Computed values

Formula & Space group & System & Method & Remark & Result & measured \\
\hline
cubic O3SrTi & - & - & DFT (LDA) & doubtful & hole mass (harmonic mean over directions) 1.091 m_e & - \\
Sr3Sb4 & Fdd2 & - & r2SCAN+rVV10 & - & hole mass (harmonic mean over directions) 0.760 m_e & - \\
Nb3Sn & Pm-3m & +3.6% shear strain between [001] and [110] & DFT (LDA) & - & theoretical band gap 0.00 eV & unstrained Nb3Sn (phase not stated): band gap = 0 eV (a metal, no gap) \\
BiCl6Cs2In & P4/mmm & - & PET-OMAD-S (machine-learned potential) & - & volume 34.3 Å³ per atom & - \\
C5Si3Ti2 & R3m & +1.2% biaxial strain in the (0001) plane & DFT-PBEsol & - & volume 11.5 Å³ per atom & - \\
ordered Sn0.375Ge0.625 & P-43m & - & DFT-PBEsol & - & volume 27.1 Å³ per atom & - \\
GeSi4 & C2/m & +1% uniaxial strain along [010] & GFN1-xTB (tight binding) & - & mean electron effective mass 0.37 electron masses & - \\
cubic SrF2 & Fm-3m & -1.5% biaxial strain in the (001) plane & GW (G₀W₀@PBE) & - & theoretical band gap 10.29 eV & - \\
BaF6Rb2Zn & P4/mmm & - & PET-MAD-S 1.6+D3(BJ) (machine-learned potential) & without LO-TO splitting & highest zone-center phonon frequency 571 cm⁻¹ & - \\
Cs3Bi & P63/mmc & - & DFT-PBE & - & volume 58.5 Å³ per atom & - \\
BaPbZr2O6 & Pmm2 & - & MACE-MPA-0+D3(BJ) (machine-learned potential) & - & formation energy -3.05 eV per atom & - \\
Cu2HfSc & P4/mmm & +1% uniaxial strain along [100], other dimensions held & DFT-PBE & - & density of states within about 0.2 eV of the Fermi level 1.152 states/eV per atom; energy relative to the unstrained cell 0.721 meV/atom; uniaxial stress, positive in tension 1.235 GPa & - \\
GeSnO4 & P63mc & - & DFT-PBEsol & - & mean electron effective mass 0.29 electron masses & - \\
CoInNi2Sb & P3m1 & - & MACE-MPA-0 (machine-learned potential) & - & lowest optical phonon at the zone centre (negative if imaginary) 70.43 cm⁻¹ & - \\
CoFeNi2 & P-3m1 & - & DFT-PBE & - & density of states within about 0.2 eV of the Fermi level 1.077 states/eV per atom; mean Fermi velocity 2.828 10⁵ m/s; spin polarisation near the Fermi level -68.87 %; largest spin moment on one atom 2.502 μB; Drude plasma energy (mean over directions) 5.850 eV; Drude plasma energy (in the basal plane) 6.255 eV & - \\
ordered Hf0.2Zr0.8Se2 & R-3m & - & MACE-MPA-0 (machine-learned potential) & - & lowest optical phonon at the zone centre (negative if imaginary) 29.92 cm⁻¹ & - \\
zinc-blende CdS & - & -1.5% biaxial strain in the (001) plane & GW (G₀W₀@LDA) & - & theoretical smallest direct gap 1.969 eV & unstrained CdS (sphalerite, F-43m): band gap = 2.4 eV \\
CGe2Te6 & C222 & - & DFT-r2SCAN & doubtful & density of states within about 0.2 eV of the Fermi level 0.157 states/eV per atom & - \\
ordered Hf0.25Ti0.75O2 & C2/m & +1.5% uniaxial strain along [001] & GFN1-xTB (tight binding) & - & theoretical smallest direct gap 1.397 eV & - \\
LiNaOS & P3m1 & - & DFT-PBEsol & doubtful: the gap is so narrow that the bands may be crossed or inverted & theoretical smallest direct gap 0.101 eV & - \\
ordered CrCl1.5I1.5 & Amm2 & on the lattice of Ti2Cl3I3 & DFT-PBE & - & largest spin moment on one atom 3.242 μB & - \\
BeSeO4 & I-4 & - & DFT-PBEsol & without LO-TO splitting & highest zone-center phonon frequency 866 cm⁻¹ & - \\
MnPbO3 & R3c & - & DFT-PBEsol & not the ground state & density 9.181 g/cm³; mean distance to the nearest neighbour 2.026 Å; lattice constant a 5.434 Å; lattice constant c 13.16 Å; mean distance from the Pb site to its 6 nearest neighbours 2.568 Å & - \\
SnF2 & P41212 & +2% biaxial strain in the (110) plane & rev-vdW-DF2 & doubtful: it includes the strain energy of another functional's geometry & energy relative to the unstrained cell 7.555 meV/atom & - \\
AlBa4Sn3 & Pmm2 & - & revTPSS & doubtful: it includes the strain energy of another functional's geometry & formation energy -0.63 eV per atom & - \\
AgAlTe2 & Amm2 & at 0.5 GPa & DFT (LDA) & - & volume 25.7 Å³ per atom & AgAlTe2 (I-42d) at ambient pressure: volume = 29.31 Å³/atom (diffraction) \\
Ti2PtPdSi4 & Pm & - & TPSS & - & formation energy -0.51 eV per atom & - \\
Cs4HfGeCl12 & R-3m & - & DFT-r2SCAN & - & volume 31.4 Å³ per atom & - \\
tetragonal perovskite O3PbTi & - & - & rev-vdW-DF2 & - & hole mass (harmonic mean over directions) 0.493 m_e & - \\
Mo2S5Se3Ta2 & Pm & - & PBE+D3(BJ) & - & volume 19.0 Å³ per atom & - \\
HfO3Se5Ta3 & Pmm2 & - & DFT-PBEsol & - & formation energy -1.43 eV per atom & - \\
AuBi2NiSn6 & C2 & -2.25% biaxial strain in the (010) plane, other dimensions held & DFT-PBE & - & density of states within about 0.2 eV of the Fermi level 0.432 states/eV per atom & - \\